Computed values

[DFT-PBEsol] aluminium selenide (space group I41md): cell volume per atom = 27.2 Å3/atom; vs experiment: Al2Se3 (Cc): volume 24.63 Å³/atom (diffraction)
[DD-RSH-CAM] α-molybdenum(VI) oxide (space group Pnma), Se dopant on an O site (site 3 of 3), with 4.17% selenium (remark: doubtful: the cells may differ in a second way, such as a distortion that only some of them made, so their differences needn't come from the stated change): calculated max. energy gap near EF = 2.427 eV, calculated E_LUMO − E_HOMO = 2.427 eV; vs experiment: undoped MoO3 (orthorhombic, Pnma): band gap 3.03 eV (powder, UV-vis diffuse reflectance)
[r²SCAN+SOC] YRh2Ga2 (space group P4/nmm), (100)-oriented surface, 6.3 Å thick layer: mean density of states in a window of roughly ±0.2 eV centred on EF = 0.444 states/eV per atom
[SG4] AuGa (space group Pnma), (110)-oriented surface, 4.7 Å thick layer (remark: doubtful: it includes the strain energy of another functional's geometry): surface energy per unit area = 0.99 J/m2
[DFT (r2SCAN)] SrMg6Al2 (space group P4/mmm): cell volume per atom = 24.2 Å3/atom
[rigid-ion Morse (force field)] CaZnO2 (space group P3121) (remark: without LO-TO splitting): top zone-centre optical mode = 710 cm⁻¹
[DFT-PBEsol] Ti4Fe5Ga (space group P4/mmm), (101)-oriented surface, 11.4 Å thick layer: surface energy per unit area = 3.04 J/m2
[DFT-PBEsol] CdZn4SeS3Te (space group C2): hole conductivity effective mass (directional harmonic mean) = 0.476 mₑ, mixing energy relative to CdZn4Se4Te and CdZn4S4Te in the Imm2 structure = 4.881 meV atom⁻¹
[HISS] CaMnCl6, neutral Cl vacancy in a sheet, 32-atom cell: E_vac − E_VBM = 8.93 eV
[optB88-vdW] PdNb2Se3S3 (space group Cm) (remark: doubtful: it includes the strain energy of another functional's geometry): mixing energy relative to PdNb2S6 and PdNb2Se6 in the C2/m structure = -3.279 meV atom⁻¹
[DFT (r2SCAN)] PbCd3Se4 (space group Cm): formation enthalpy = -0.66 eV per atom
[DFT (r2SCAN)] Y3Pt2Zn9 (space group C2/m): length of lattice vector a = 13.64 Å, cell length b = 8.850 Å, cell parameter along the c axis = 4.229 Å